Computed values

## TaNbCr4 (space group F-43m)
DFT (PBEsol) results
remark: without LO-TO splitting
highest Γ-point phonon frequency: 418 cm^-1

## orthorhombic CuGeO3, -1.5% uniaxial strain along [010], other dimensions held
CHGNet 0.3.0+D3(BJ) (machine-learned potential) results
remark: not the ground state; without LO-TO splitting
highest Γ-point phonon frequency: 701 cm^-1
measured: unstrained CuGeO3 (orthorhombic, Pmma): highest zone-centre phonon 880 cm⁻¹ (powder, 300 K, FT-Raman spectroscopy)